With PBEsol+SOC, we obtain for NdNaO2 in R-3m, #166 (under 3 GPa) a density of states N(E) averaged over approximately EF ± 0.2 eV of 1.059 states/eV per atom, a maximum atom-resolved spin moment of 2.793 μ_B and a maximum absolute m_orb over all atomic sites of 1.680 μ_B. With HSE06, we obtain for K4Na2SbBi in P-6m2 a calculated band gap of 0.6 eV. Calculations on Zr2TaPb3O9 in P-3m1, #164 with MACE-MPA-0 (machine-learned potential) yield a ΔEf of -2.5 eV atom⁻¹. With PET-OMat-S+D3(BJ) (machine-learned potential), we obtain for Xe in Fm-3m, #225 a bulk modulus B0 of 3 GPa. In experiments on Xe (fcc, Fm-3m), the bulk modulus is 3.64 GPa (low temperature). With r2SCAN+D3(BJ), we obtain for C10H8FNO2S in P-1 a mean atomic volume of 10 Å³/atom. As measured, it has a volume of 10.51 Å³/atom (113 K, diffraction). With MGGAC, we obtain for ScCr2AlO6 in R3 a total magnetic moment per atom of 0.6 μB/atom. With PBEsol, we obtain for Sc6Sn2S in P-3m1 a density of states N(E) averaged over approximately EF ± 0.2 eV of 1.004 states/eV per atom. With B1WC, we obtain for Be4HgSeTe4 in Cm, #8 (under 4.5 GPa) a calculated minimum vertical band gap of 1.609 eV. Calculations on AlK2F6 in P-3m1, #164 (under 10 GPa) with LAK yield a density of states N(E) averaged over approximately EF ± 0.2 eV of 1.275 states/eV per atom. Calculations on CsSiS3 in P-1, #2 with r2SCAN yield a calculated minimum vertical band gap of 2.857 eV. With HSE06, we obtain for AgInSTe in R3m a lowest optical phonon frequency at Γ (imaginary shown as negative) of 24.85 1/cm. With r2SCAN+D3(BJ), we obtain for HgBr2 in Cmc2_1, #36 (remark: doubtful) a unit-cell edge length a of 4.494 Å, a mean NN distance of 2.500 Å, a minimum first-shell coordination distance d_min of Br of 2.499 Å and a longest Br–X distance (X = first-shell neighbor) of 2.501 Å. In the lab, it shows a = 4.628, b = 6.802, c = 12.476 Å (on the paper's own axes). With r2SCAN, we obtain for BeCu2SiS4 in Ama2 a ΔEf of -0.7 eV atom⁻¹. Calculations on VMo3S8 in Pmm2, #25 with r2SCAN+rVV10 yield a mass density of 4.629 g/cm³, a mean NN distance of 2.379 Å, a unit-cell edge length a of 3.174 Å, a lattice parameter b of 12.22 Å, a c of 5.507 Å and an average S-site bond length (3 nearest neighbors) of 2.387 Å. Calculations on Al2CaP2 in P6_3/mmc, #194 with r2SCAN+D3(BJ) yield a directionally averaged hole effective mass (harmonic mean) of 0.248 m_0. Calculations on Ag3PSe4 in P-43m with PET-MAD-S 1.6 (machine-learned potential) yield a bulk modulus B0 of 50 GPa.